First-principles data

Al$_2$GaBP$_4$ (Amm2, no. 38), Si$_{Al}$ defect, on 1 of 8 sublattice sites
functional: r²SCAN
lattice parameter a: 3.691 Å
unit-cell edge length b: 7.392 Å
cell length c: 10.56 Å
average bond length at the dopant site (4 nearest neighbors): 2.276 Å
per-atom volume change ΔV/V$_0$: -0.954 %

Sn$_3$Ti$_2$SSe$_9$ (P1, no. 1)
functional: rVV10
lattice parameter a: 3.762 Å
unit-cell edge length b: 7.079 Å
cell length c: 14.74 Å

Co$_2$B (I4/mcm, no. 140), Mn$_{Co}$ defect, on 1 of 16 sublattice sites
functional: GGA-PBEsol
lattice parameter a: 4.922 Å
cell length c: 4.169 Å
average bond length at the dopant site (15 nearest neighbors): 2.440 Å
per-atom volume change ΔV/V$_0$: 0.403 %

MgFe4Sn6 (I-42m)
functional: r²SCAN
lattice parameter a: 6.811 Å
cell length c: 9.530 Å
mass density: 7.211 g/cc
average nearest-neighbour interatomic distance: 2.596 Å
smallest interatomic separation: 2.439 Å

YbF$_3$ (Pnma, no. 62)
functional: GGA-PBEsol
lattice parameter a: 6.069 Å
unit-cell edge length b: 6.759 Å
cell length c: 4.624 Å
mass density: 8.056 g/cc
average nearest-neighbour interatomic distance: 2.211 Å
smallest interatomic separation: 2.161 Å
experiment: a = 6.217, b = 6.785, c = 4.432 Å (orthorhombic beta-YF3 type, 293 K, Pnma setting, X-ray diffraction, on the paper's own axes), density = 8.19 g/cm³

AgNCO (Cmcm)
functional: r²SCAN+rVV10
remark: doubtful
lattice parameter a: 3.564 Å
experiment: a = 3.88, b = 10.752, c = 5.804 Å (crystal structure redetermination, on the paper's own axes)

beta-Ge$_3$N$_4$ (P6$_3$/m, no. 176)
functional: HSE
lattice parameter a: 8.035 Å
cell length c: 3.079 Å
experiment: a = 8.038, c = 3.074 Å (β)

Al$_2$InNiIr$_2$Ti$_3$ (Amm2, no. 38)
functional: r²SCAN
lattice parameter a: 3.045 Å
unit-cell edge length b: 12.51 Å
cell length c: 7.230 Å
mass density: 9.113 g/cc
average nearest-neighbour interatomic distance: 2.529 Å
smallest interatomic separation: 2.396 Å

ZnMg$_7$O$_8$ (P4/mmm, no. 123), Ca$_{Mg}$ defect (site 4 of 4), on 1 of 28 sublattice sites
functional: HSE
lattice parameter a: 4.237 Å
cell length c: 8.460 Å
average bond length at the dopant site (6 nearest neighbors): 2.219 Å
per-atom volume change ΔV/V$_0$: 1.660 %

Ga$_3$Ag$_3$Mg (R-3, no. 148)
functional: GGA-PBEsol
lattice parameter a: 7.657 Å
cell length c: 15.54 Å

BaP$_3$ (C2/m, no. 12)
functional: r²SCAN
lattice parameter a: 11.76 Å
unit-cell edge length b: 7.704 Å
cell length c: 4.785 Å

GaAgO$_2$ (Pna2$_1$, no. 33), Al$_{Ga}$ defect, on 1 of 8 sublattice sites
functional: r²SCAN
lattice parameter a: 5.516 Å
unit-cell edge length b: 7.133 Å
cell length c: 5.493 Å
average bond length at the dopant site (4 nearest neighbors): 1.764 Å
per-atom volume change ΔV/V$_0$: -0.880 %

InAgAu$_4$ (C2/m, no. 12)
functional: r²SCAN
lattice parameter a: 5.080 Å
unit-cell edge length b: 8.842 Å
cell length c: 5.101 Å
mass density: 15.44 g/cc
average nearest-neighbour interatomic distance: 2.930 Å
mean bond length at the In site for 12-fold coordination: 2.947 Å

Zr$_2$MnIn$_2$S$_6$ (C2/m, no. 12)
functional: HSE
remark: not the ground state
lattice parameter a: 6.415 Å
unit-cell edge length b: 11.16 Å
cell length c: 7.786 Å
mass density: 4.077 g/cc
average nearest-neighbour interatomic distance: 2.666 Å
conventional-cell β: 105.5 °

In$_2$TaTi$_3$C$_2$ (P3m1, no. 156), Zr$_{Ta}$ defect, on 1 of 4 sublattice sites
functional: r²SCAN
lattice parameter a: 3.151 Å
cell length c: 14.23 Å
average bond length at the dopant site (3 nearest neighbors): 2.283 Å
per-atom volume change ΔV/V$_0$: 1.412 %

α-MoO3 (Pnma)
functional: rVV10
lattice parameter a: 14.10 Å
unit-cell edge length b: 3.716 Å
cell length c: 3.944 Å
experiment: a = 13.856, b = 3.698, c = 3.962 Å (diffraction, on the paper's own axes)

GaHf$_2$As$_3$ (P-4m2, no. 115)
functional: r²SCAN
lattice parameter a: 3.669 Å
cell length c: 8.239 Å

YCu3P2 (P-3m1)
functional: GGA-PBEsol
lattice parameter a: 3.928 Å
cell length c: 6.482 Å

GeS$_2$ (Pc, no. 7), Ru$_{Ge}$ defect (site 5 of 6), on 1 of 12 sublattice sites
functional: GGA-PBEsol
lattice parameter a: 6.869 Å
unit-cell edge length b: 22.76 Å
cell length c: 6.774 Å
per-atom volume change ΔV/V$_0$: 0.059 %

Sn5Ge11 (Cm), P substituting for Sn (site 1 of 5), 1 in 15
functional: r²SCAN
lattice parameter a: 7.271 Å
unit-cell edge length b: 4.204 Å
cell length c: 27.71 Å
average bond length at the dopant site (4 nearest neighbors): 2.585 Å
per-atom volume change ΔV/V$_0$: -0.961 %

ZnMo$_2$O$_4$ (P-1, no. 2)
functional: r²SCAN
lattice parameter a: 2.747 Å
unit-cell edge length b: 7.638 Å
cell length c: 7.722 Å

Sn$_3$Rh$_4$As (Pm, no. 6), Pt$_{Rh}$ defect (next to 1 As, 2 Rh and 5 Sn), on 1 of 16 sublattice sites
functional: r²SCAN
lattice parameter a: 5.811 Å
unit-cell edge length b: 3.742 Å
cell length c: 6.585 Å
average bond length at the dopant site (8 nearest neighbors): 2.768 Å
per-atom volume change ΔV/V$_0$: 0.389 %

AuCo$_4$Sc (F-43m, no. 216)
functional: r²SCAN
lattice parameter a: 6.837 Å
mass density: 9.927 g/cc
average nearest-neighbour interatomic distance: 2.544 Å
mean bond length at the Sc site for 16-fold coordination: 2.865 Å

Al$_2$Co$_2$Ge (P-3m1, no. 164)
functional: GGA-PBEsol
lattice parameter a: 3.938 Å
cell length c: 4.906 Å